Simulation summary

formula  symmetry  theory  vibrationally corrected equilibrium volume at 300 K (machine learning interatomic potential) [Å3/atom]  lab value
Cs5I4Br  R-3m  a learned potential, at 300 K with vibrations, on a structure that the potential relaxed and DFT didn't  46.03  -
Ce2Ir2O7  Fd-3m  a learned potential, at 300 K with vibrations, on a structure that the potential relaxed and DFT didn't  12.39  -
SrBa2Si3O9  No. 2  a learned potential, at 300 K with vibrations, on a structure that the potential relaxed and DFT didn't  15.12  -
MnBO3  No. 15  a learned potential, at 300 K with vibrations, on a structure that the potential relaxed and DFT didn't  9.03  -
Sr2CrB2O6  No. 12  a learned potential, at 300 K with vibrations, on a structure that the potential relaxed and DFT didn't  11.88  -
LaMgAl2  Cmcm  a learned potential, at 300 K with vibrations, on a structure that the potential relaxed and DFT didn't  24.45  -
Pb6Mg2Ge11O30  P3  a learned potential, at 300 K with vibrations, on a structure that the potential relaxed and DFT didn't  12.94  -
zinc-blende MgSe  -  a learned potential, at 300 K with vibrations, on a structure that the potential relaxed and DFT didn't  25.99  -
Bi2HgCs4  No. 166  a learned potential, at 300 K with vibrations, on a structure that the potential relaxed and DFT didn't  55.93  -
VBa2Si2O7Br  No. 100  a learned potential, at 300 K with vibrations, on a structure that the potential relaxed and DFT didn't  15.36  -
DyB3O6  No. 1  a learned potential, at 300 K with vibrations, on a structure that the potential relaxed and DFT didn't  11.30  -
RhPSe  P213  a learned potential, at 300 K with vibrations, on a structure that the potential relaxed and DFT didn't  16.16  -
mcconnellite (CrCuO2)  -  a learned potential, at 300 K with vibrations, on a structure that the potential relaxed and DFT didn't  10.93  volume = 10.91 Å³/atom (diffraction)
rock-salt BaSe  -  a learned potential, at 300 K with vibrations, on a structure that the potential relaxed and DFT didn't  35.87  volume = 35.94 Å³/atom (diffraction)
Mn2GdNa3O6  No. 2  a learned potential, at 300 K with vibrations, on a structure that the potential relaxed and DFT didn't  12.17  -
NiNbB  No. 62  a learned potential, at 300 K with vibrations, on a structure that the potential relaxed and DFT didn't  11.00  NiNbB (Cmcm): volume = 11.41 Å³/atom (diffraction)